DFT results

ZrHf<sub>4</sub>N<sub>5</sub> (space group I4/m, no. 87) | isotropic Eliashberg theory in r2SCAN | superconducting temperature by isotropic Eliashberg theory in r2SCAN 10.9 K
BiDy<sub>3</sub>O<sub>3</sub> (space group C2/m, no. 12) | BSE on r2SCAN | linear dichroism of the O K edge 2.36 Mb | depth of the O K edge's first peak under the conduction band by the Bethe-Salpeter equation 0.3 eV
Sc2InN (space group P63/mmc), (10-11) surface | DFT-r2SCAN | surface energy 1.36 J/m²
NaCr2Te4 (space group P2/m) | DFT-r2SCAN | volume 28.8 Å³ per atom
Cd<sub>4</sub>CuSe<sub>5</sub> (space group I-4m2, no. 119) | DFT-r2SCAN | formation energy -0.61 eV per atom
AgCuMgSiS4 (space group Pc) | DFT-r2SCAN | net magnetic moment 0.00 μB per atom
Br2 H1 Nd1 (space group P6$_{3}$/mmc, no. 194) | r2SCAN+rVV10 (remark: 4f moments left out) | net magnetic moment 0.00 μB per atom
Zn<sub>2</sub>Zr<sub>4</sub>O (space group Fd-3m, no. 227) | r2SCAN, from the optical spectrum | plasma energy of the free electrons 1.57 eV
CdI2-type zirconium diselenide | r2SCAN+D4 | bulk modulus 30 GPa
PdK<sub>2</sub>F<sub>5</sub> (space group P4/mmm, no. 123) | HSE06 with independent particles, at long wavelengths | long-wave birefringence by independent particles on HSE06's bands 0.357 | long-wave refractive index by independent particles on HSE06's bands 1.65
L12 Pt<sub>3</sub>Cr | r2SCAN+rVV10 | density 18.11 g/cm³ | energy above competing phases -8 meV/atom | cohesive energy 5.86 eV/atom | states at Fermi level 1.34 per eV per atom
MoK<sub>3</sub>O<sub>4</sub> (space group Pmn2<sub>1</sub>, no. 31) | r2SCANh | volume 20.9 Å³ per atom
In<sub>2</sub>NiCa (space group Cmcm, no. 63) | phonons alone in r2SCAN, at 300 K | mean free path of electrons at 300 K in r2SCAN, with any correction for spin-orbit coupling 10.5 nm | phonon-limited resistivity at 300 K in r2SCAN, with any correction for spin-orbit coupling 14.86 μΩ cm
silicon monotelluride (space group Cmc2<sub>1</sub>, no. 36) | r2SCAN+rVV10 | net magnetic moment 0.00 μB per atom
hafnium carbodiimide (space group Pbcn, no. 60) | DFT-HSE06 | computed band gap 3.79 eV
Nd(C<sub>4</sub>H<sub>10</sub>O<sub>4</sub>)Cl<sub>3</sub>·6H<sub>2</sub>O (space group P-1, no. 2) | r2SCAN+D4 | density 2.13 g/cm³ | energy above competing phases 71 meV/atom
L12 MnZn3 (space group Pm-3m), (111) surface | DFT-r2SCAN | work function 4.47 eV
Ru<sub>2</sub>SeS<sub>3</sub> (space group P2<sub>1</sub>, no. 4) | r2SCAN+rVV10 | formation energy -0.67 eV per atom
MgTl<sub>2</sub>Cl<sub>4</sub> (space group I4/mmm, no. 139) | DFT-r2SCAN | net magnetic moment 0.00 μB per atom
InLuO<sub>3</sub> (space group Ibca, no. 73), temperature: 300 | DFT-r2SCAN | lattice thermal conductivity in its best direction at 300 K by the Boltzmann equation in r2SCAN 11.00 W/(m K) | mean lattice thermal conductivity with one isotope of each element at 300 K by the Boltzmann equation in r2SCAN 10.39 W/(m K) | share of the heat-carrying phonons' scattering that is by four-phonon collisions at 300 K by the Boltzmann equation in r2SCAN 2.8 % | free path beyond which half of the heat is carried at 300 K by the Boltzmann equation in r2SCAN 115.0 nm | lattice thermal conductivity along a at 300 K by the Boltzmann equation in r2SCAN 11.00 W/(m K) | lattice thermal conductivity along b at 300 K by the Boltzmann equation in r2SCAN 10.42 W/(m K)
RuCa<sub>3</sub>NaO<sub>6</sub> (space group R-3c, no. 167) | DFT-r2SCAN (remark: without scattering by spins) | lattice thermal conductivity along a at 300 K by the Boltzmann equation in r2SCAN 4.33 W/(m K) | lattice thermal conductivity along b at 300 K by the Boltzmann equation in r2SCAN 4.33 W/(m K) | lattice thermal conductivity along c at 300 K by the Boltzmann equation in r2SCAN 5.47 W/(m K) | mean lattice thermal conductivity with one isotope of each element at 300 K by the Boltzmann equation in r2SCAN 4.74 W/(m K) | lattice thermal conductivity in its best direction at 300 K by the Boltzmann equation in r2SCAN 5.47 W/(m K)
SrPdIn6 (space group P4/mmm) | r2SCAN+rVV10 | net magnetic moment 0.00 μB per atom
ZnCd<sub>4</sub>Te<sub>5</sub> (space group I-4, no. 82) | DFT-HSE06 | volume 34.0 Å³ per atom
Mo2O3 (space group R-3c) | Boltzmann equation in r2SCAN+U | mean width of the phonons, as a share of their frequency, in r2SCAN+U at 300 K 0.8 %
KAuSe (space group Cmcm) | r2SCAN+rVV10 | volume 28.5 Å³ per atom [experiment: volume = 29.27 Å³/atom (diffraction)]
AlGaCu<sub>2</sub>S<sub>4</sub> (space group I-4, no. 82) | DFT-HSE06 | electronic permittivity 5.81 | lowest optical vibration at Γ 80 cm⁻¹ | highest vibration at Γ, with the longitudinal shift 474 cm⁻¹
monoclinic copper germanium sulfide | r2SCANh | net magnetic moment 0.00 μB per atom
AlSiCN (space group P3m1, no. 156) | DFT-r2SCAN | lattice thermal conductivity in its best direction at 300 K by the Boltzmann equation in r2SCAN 335.00 W/(m K)
Mo<sub>2</sub>Mg<sub>3</sub>O<sub>7</sub> (space group Cc, no. 9) | an independent-particle absorption spectrum (r2SCAN+U) | limiting solar efficiency of a film 100 nm thick 18.8 %
Ba2Cu2O3 (space group C2/m) | DFT-r2SCAN | formation energy -1.83 eV per atom
(20-21) Rh<sub>5</sub>Y surface (space group P6/mmm, no. 191) | DFT-r2SCAN | surface energy 1.93 J/m²
Ba<sub>3</sub>BO<sub>3</sub>P (space group P6<sub>3</sub>/mmc, no. 194) | r2SCAN+rVV10 | computed least direct gap 1.94 eV